r²SCAN run on ordered Cs0.5Rb1.5KAs in P3m1 finished: lattice constant a = 5.902 Å, lattice constant c = 11.05 Å, density = 3.075 g/cm³, mean distance to the nearest neighbour = 3.527 Å, shortest distance from As to its first shell of neighbours = 3.407 Å, longest distance from As to its first shell of neighbours = 3.887 Å
r²SCAN run on GaAl2N3 in P4/nmm, -2.4% biaxial strain in the (110) plane finished: lattice constant a = 2.896 Å, lattice constant c = 12.04 Å, density = 5.456 g/cm³, mean distance to the nearest neighbour = 1.970 Å, shortest distance from Al to its first shell of neighbours = 1.952 Å, longest distance from Al to its first shell of neighbours = 2.095 Å
r²SCAN run on CuLuSi in P6_3mc, under biaxial strain of +3% in the (0001) plane finished: lattice constant a = 4.234 Å, lattice constant c = 6.767 Å, density = 8.429 g/cm³, mean distance to the nearest neighbour = 2.599 Å, shortest distance from Si to its first shell of neighbours = 2.498 Å, longest distance from Si to its first shell of neighbours = 2.498 Å
r²SCAN run on Ca2LaNiSr in P4/mmm finished: lattice constant a = 5.849 Å, lattice constant c = 5.328 Å, density = 3.329 g/cm³, mean distance to the nearest neighbour = 3.027 Å
HSE run on HfRuFeSi in Imm2 finished: lattice constant a = 6.016 Å, density = 11.09 g/cm³, mean distance to the nearest neighbour = 2.605 Å, mean distance from Hf to its 8 nearest neighbours = 2.605 Å
r²SCAN run on ordered AlP0.5As0.5 in R3m, under biaxial strain of +2.25% in the (0001) plane finished: lattice constant a = 4.029 Å, lattice constant c = 19.11 Å, density = 2.965 g/cm³, mean distance to the nearest neighbour = 2.410 Å, shortest distance from P to its first shell of neighbours = 2.373 Å, longest distance from P to its first shell of neighbours = 2.435 Å
HSE run on KLiS in P6_3/mmc finished: lattice constant a = 4.182 Å, lattice constant c = 9.031 Å, density = 1.896 g/cm³, mean distance to the nearest neighbour = 2.712 Å
r²SCAN run on zinc-blende manganese monoxide finished: lattice constant a = 4.769 Å, density = 4.344 g/cm³, mean distance to the nearest neighbour = 2.065 Å, mean distance from Mn to its 4 nearest neighbours = 2.065 Å [measured: MnO (manganosite, Fm-3m): density 5.365 g/cm³ (from cell volume)]
r2SCAN+D3(BJ) run on ordered Ti2Sn0.5Ge0.5AsTe2 in I-42m, P = 1.5 GPa finished: lattice constant a = 5.433 Å, lattice constant c = 16.08 Å, density = 7.297 g/cm³, mean distance to the nearest neighbour = 2.772 Å, shortest distance from Ti to its first shell of neighbours = 2.721 Å, longest distance from Ti to its first shell of neighbours = 3.026 Å
r²SCAN run on H4KMgRb in I4mm, P = 5 GPa finished: lattice constant a = 3.882 Å, lattice constant c = 13.11 Å, density = 2.571 g/cm³, mean distance to the nearest neighbour = 2.146 Å, shortest distance from Rb to its first shell of neighbours = 2.642 Å, longest distance from Rb to its first shell of neighbours = 2.793 Å
HSE run on AsB4PSb2 in R3m, uniaxial strain ε = +1% along [11-20] finished: lattice constant a = 3.503 Å, lattice constant c = 34.35 Å, density = 5.328 g/cm³, mean distance to the nearest neighbour = 2.072 Å, shortest distance from Sb to its first shell of neighbours = 2.184 Å, longest distance from Sb to its first shell of neighbours = 2.278 Å
r2SCAN+D3(BJ) run on BiSb3Se2Te4 in R3m finished: lattice constant a = 4.224 Å, lattice constant c = 60.93 Å, density = 6.576 g/cm³, mean distance to the nearest neighbour = 2.997 Å
r²SCAN run on akimotoite (magnesium metasilicate), uniaxial strain ε = -1.5% along [1-100] finished: lattice constant a = 4.684 Å, lattice constant c = 13.59 Å, density = 3.835 g/cm³, mean distance to the nearest neighbour = 1.803 Å, shortest distance from Mg to its first shell of neighbours = 1.981 Å, longest distance from Mg to its first shell of neighbours = 2.179 Å [measured: unstrained MgSiO3 (R-3): a = 4.728, c = 13.558 Å (single crystal, single-crystal X-ray diffraction); unstrained MgSiO3 (ilmenite, R-3): density 3.81 g/cm³ (from X-ray cell)]
r²SCAN run on AlAs3Ga4N2 in R3m, under biaxial strain of +1% in the (0001) plane finished: lattice constant a = 3.730 Å, lattice constant c = 45.27 Å, density = 5.101 g/cm³, mean distance to the nearest neighbour = 2.152 Å, shortest distance from Al to its first shell of neighbours = 1.870 Å, longest distance from Al to its first shell of neighbours = 1.870 Å
r2SCAN+rVV10 run on palladium selenite in P2_1/m, under biaxial strain of -0.8% in the (001) plane finished: lattice constant a = 3.840 Å, lattice constant b = 6.315 Å, lattice constant c = 6.209 Å, density = 5.192 g/cm³, mean distance to the nearest neighbour = 1.781 Å, shortest distance from Pd to its first shell of neighbours = 2.010 Å [measured: PdSeO3 (P21/m): a = 3.888, b = 6.417, c = 6.105 Å (single crystal, 193 K, single-crystal X-ray diffraction, on the paper's own axes)]
r²SCAN run on ScAl2N3 in P3m1, at 16 GPa finished: lattice constant a = 3.110 Å, lattice constant c = 7.793 Å, density = 3.586 g/cm³, mean distance to the nearest neighbour = 1.877 Å, shortest distance from N to its first shell of neighbours = 1.841 Å, longest distance from N to its first shell of neighbours = 2.089 Å
r2SCAN+D3(BJ) run on AsS2Sb2 in C2/m, P = 3 GPa finished: lattice constant a = 10.54 Å, lattice constant b = 3.917 Å, lattice constant c = 12.05 Å, density = 5.605 g/cm³, mean distance to the nearest neighbour = 2.457 Å, shortest distance from S to its first shell of neighbours = 2.434 Å [measured: AsS2Sb2 (paakkonenite, C2/m) at ambient pressure: density 5.21 g/cm³]
r²SCAN run on antifluorite magnesium germanide in Fm-3m finished: lattice constant a = 6.355 Å, density = 3.137 g/cm³, mean distance to the nearest neighbour = 2.752 Å [measured: a = 6.392 Å (fluorite type (C1)), density 3.09 g/cm³ (298 K)]
r²SCAN run on ordered Ge0.25Si0.75 in P-6m2, under biaxial strain of -2% in the (0001) plane finished: lattice constant a = 3.789 Å, lattice constant c = 12.86 Å, density = 3.259 g/cm³, mean distance to the nearest neighbour = 2.341 Å, shortest distance from Si to its first shell of neighbours = 2.331 Å, longest distance from Si to its first shell of neighbours = 2.404 Å
GGA-PBEsol run on CMg2OSc6 in Fm-3m finished: lattice constant a = 9.020 Å, density = 3.135 g/cm³, mean distance to the nearest neighbour = 2.435 Å
r²SCAN run on F6MgPb in R-3 (remark: doubtful) finished: lattice constant a = 5.185 Å [measured: a = 5.25, c = 13.96 Å]
r²SCAN run on Ga2NP in R3m finished: lattice constant a = 3.524 Å, lattice constant c = 34.77 Å, density = 4.914 g/cm³, mean distance to the nearest neighbour = 2.081 Å, shortest distance from P to its first shell of neighbours = 2.247 Å, longest distance from P to its first shell of neighbours = 2.343 Å
r²SCAN run on indium(III) phosphate in I4_1/amd finished: lattice constant a = 6.683 Å, lattice constant c = 5.913 Å, density = 5.277 g/cm³, mean distance to the nearest neighbour = 1.652 Å [measured: InPO4 (Cmcm): density 4.9 g/cm³]
r2SCAN+D3(BJ) run on 3R-molybdenum diselenide, under biaxial strain of -1.2% in the (0001) plane finished: lattice constant a = 3.266 Å, lattice constant c = 19.59 Å, density = 6.989 g/cm³, mean distance to the nearest neighbour = 2.518 Å, shortest distance from Mo to its first shell of neighbours = 2.518 Å, longest distance from Mo to its first shell of neighbours = 2.519 Å [measured: unstrained MoSe2 (3-layer polytype, R3m): a = 3.292, c = 19.392 Å (powder); unstrained MoSe2 (P63/mmc): density 6.9 g/cm³]